Computed values

| Formula | Space group | System | measured | Theory | Remark | Result |
|---|---|---|---|---|---|---|
| Ba2Ni3AgO6 | Fmmm | - | - | DFT (r2SCAN) | - | largest single-site spin moment (m_max) 0.420 Bohr magnetons |
| EuZn2GaGe | P4/nmm | - | - | PBE+U | - | largest single-site spin moment (m_max) 6.720 Bohr magnetons |
| cubic Rb2MnF6 | - | -0.8% (111) biaxial strain | - | AM05 | - | largest single-site spin moment (m_max) 2.627 Bohr magnetons; strain energy per atom 0.255 meV atom⁻¹; mean in-plane stress (negative in compression) -0.293 GPa |
| α′-NaV2O5 | - | initialized as orthorhombic Pmn2_1 | - | r2SCAN0 | - | largest single-site spin moment (m_max) 0.669 Bohr magnetons |
| EuZn2Ge2 | P4/nmm, #129 | shear strain of +4.5% between the [110] and [001] directions | - | DFT-PBE | - | largest single-site spin moment (m_max) 6.556 Bohr magnetons; strain energy per atom 4.278 meV atom⁻¹; τ_shear 1.537 GPa |
| MgCuFeF6 | P321, #150 | - | - | DFT (r2SCAN) | - | largest single-site spin moment (m_max) 4.150 Bohr magnetons |
| NaVP2S7 | C2, #5 | - | - | LAK | - | largest single-site spin moment (m_max) 1.852 Bohr magnetons |
| CdMnSe2 | Cm, #8 | - | - | DFT-PBEsol | - | largest single-site spin moment (m_max) 4.034 Bohr magnetons |
| Mn3TeO6 | R-3, #148 | -2.25% (11-20) biaxial strain | - | DFT-PBEsol | not the ground state | largest single-site spin moment (m_max) 4.430 Bohr magnetons; strain energy per atom 7.580 meV atom⁻¹; mean in-plane stress (negative in compression) -4.432 GPa |
| Ag3Fe2CoO6 | C2/m, #12 | - | - | PBE+U | - | largest single-site spin moment (m_max) 4.270 Bohr magnetons |
| BaFe2Mn2O8 | R-3 | - | - | DFT (r2SCAN) | - | largest single-site spin moment (m_max) 3.890 Bohr magnetons |
| Mg4Mn6O13 | I-43m, #217 | - | - | PBE+U | - | largest single-site spin moment (m_max) 3.930 Bohr magnetons |
| orthorhombic YCrO3 | - | ferromagnetic (001) planes stacked antiferromagnetically | YCrO3 (Pnma): ordered moment = 2.45 μB (for Cr, at 12 K, by neutron diffraction, on a powder) | AM05 | - | largest single-site spin moment (m_max) 2.556 Bohr magnetons |
| AgNiVF6 | P321, #150 | - | - | PBE+U | - | largest single-site spin moment (m_max) 1.920 Bohr magnetons |
| spinel MnFe2O4 | - | - | ordered moment = 4.6 μB (spinel, powder, for Mn, 4.2 K, mean over tetrahedral A site, about 81% Mn, rest Fe, neutron diffraction) | DFT (r2SCAN) | - | largest single-site spin moment (m_max) 3.971 Bohr magnetons |
| TiBiAl2O6 | R3, #146 | shear strain of +3% between the [11-20] and [1-100] directions | - | DFT-PBEsol | - | largest single-site spin moment (m_max) 0.812 Bohr magnetons; strain energy per atom 1.081 meV atom⁻¹; τ_shear 2.271 GPa |